Calculated properties

At the PBE0 level, hexagonal MgB2 shows a Debye temperature of 1067 K. As measured, MgB2 (P6/mmm) has a Debye temperature of 750 K (calorimetric, from zero-field background analysis, specific heat).
At the BLYP level, orthorhombic CrB shows an average volume per atom of 8.6 Å^3/atom. Experimentally, CrB (Cmcm) has a volume of 8.55 Å³/atom (diffraction).
According to optB86b-vdW, θ-CuAl2 in I4/mcm has an a of 6.060 Å and a lattice parameter c of 4.817 Å. Experiment gives it a = 6.07, c = 4.89 Å (khatyrkite, X-ray diffraction).
According to HSEsol, thortveitite-type Mn2P2O7 (remark: in its own antiferromagnetic order) has a net magnetic moment μ of 0.00 Bohr magnetons per atom.
At the B3LYP level, rhombohedral BiFeO3 shows a μ_spin(Fe) of 3.85 μ_B. In the lab, it shows an ordered moment of 3.7 μB (perovskite, for Fe, neutron diffraction).
At the r²SCANh level, skutterudite IrSb3 shows a calculated band gap E_g of 0.80 eV.
According to DFT (PBEsol), monoclinic Bi2CdS4 in C2/m, No. 12 has an a of 12.986 Å, a b lattice parameter of 3.959 Å, a lattice parameter c of 14.516 Å and a lattice angle β of 116.35 °. Experiment gives it a = 13.12, b = 3.986, c = 14.623 Å (single crystal, 296.2 K, single-crystal X-ray diffraction, on the paper's own axes).
According to r²SCAN+D4, KIn(TeO3)2 in Pnma has a calculated smallest direct band-gap energy E_g,dir of 3.26 eV.
According to DFT (PBEsol), cubic Ag2MoO4 in Fd-3m, No. 227 has an a of 9.219 Å. As measured, it has a = 9.28 Å (H1_1 (spinel type), diffraction).
At the rev-vdW-DF2 level, fluorite-type CoSi2 shows an a of 5.347 Å. In experiments on CoSi2 (Fm-3m), a = 5.356 Å (CaF2 structure, 298 K).
According to optB86b-vdW, monoclinic TiCl4 in P21/c, No. 14 has a calculated smallest direct band-gap energy E_g,dir of 3.26 eV.
According to LAK, YAB (YAl3(BO3)4) in R32, No. 155 has an a of 9.307 Å and a lattice parameter c of 7.281 Å. As measured, it has a = 9.285, c = 7.23 Å (huntite-type trigonal, 300 K, hexagonal setting, powder X-ray diffraction).
At the RPBE level, Heusler Ru2MnGa in Fm-3m shows an a of 6.029 Å. In the lab, it shows a = 5.992 Å (L21, 298 K).
At the rev-vdW-DF2 level, cubic Ni2ZrSn in Fm-3m, No. 225 shows a formation energy per atom of -0.54 eV atom⁻¹.
According to vdW-DF2, Cs2KMnF6 in Fm-3m has an a of 9.208 Å. Experimentally, it has a = 9.067 Å (single crystal, single-crystal X-ray diffraction).
At the LAK level, monoclinic KSi2P3 in C2/c, No. 15 shows an average volume per atom of 22.8 Å^3/atom. Measurements on it find a volume of 22.44 Å³/atom (296 K, diffraction).
At the RPBE level, cubic KCoF3 shows an a of 4.201 Å. Experiment gives it a = 4.08 Å (perovskite, cubic perovskite cell).
According to vdW-DF3-opt2, CuSiO3·H2O dioptase has an a of 14.635 Å and a lattice parameter c of 7.780 Å. Experimentally, it has a = 14.66, c = 7.83 Å (dioptase).
According to PBE+D3, BaGd2ZnO5 in Pnma has a formation energy per atom of -2.90 eV atom⁻¹.
At the DFT (r2SCAN) level, rhombohedral K3B6O10Cl in R3m, No. 160 shows an a of 10.070 Å and a lattice parameter c of 8.864 Å. In experiments on K3B6O10Cl (R3m), a = 10.062, c = 8.836 Å (293 K, diffraction).
According to HSE06+D3, zincblende CdSe in F-43m, No. 216 has a G_iso of 15.2 GPa, an E_iso of 42.0 GPa, an isotropic Poisson's ratio of 0.377, an elastic stiffness coefficient c11 of 68.1 GPa, an elastic stiffness coefficient c12 of 51.5 GPa and an elastic stiffness coefficient c13 of 51.5 GPa. Experimentally, CdSe (F-43m) has a Young's modulus of 53 GPa (film, on GaSb (211)B substrate, nanoindentation). Experimentally, CdSe (P63mc) has a shear modulus of 15.3 GPa and a Poisson's ratio of 0.37.
At the SCAN level, cubic perovskite TlMnCl3 in Pm-3m shows a formation energy per atom of -1.42 eV atom⁻¹.
At the BLYP level, orthorhombic HgCdSBr in Cmmm, No. 65 shows a calculated band gap E_g of 1.88 eV. Experiment gives HgCdSBr (orthorhombic) a band gap of 2.41 eV.
According to hybrid DFT (HSE06), AlB2-type ZrB2 has a formation energy per atom of -1.11 eV atom⁻¹. Measurements on ZrB2 (P6/mmm) find a formation enthalpy of -322.59 kJ/mol (298 K).